Computed values

intermetallic NbRh3 (space group P63/mmc)
functional: HISS+SOC
atomic volume: 14.1 Å³/atom
measured: NbRh3 (Pm-3m): volume = 14.43 Å³/atom (diffraction)

ordered CuCdS0.5Se1.5 (space group Cmmm), constrained to the Cu2Ge2SSe3 lattice
functional: r²SCAN
average distance from each atom to its closest neighbor: 2.568 Å
average nearest-neighbor distance at the 6-coordinate Cd site: 2.639 Å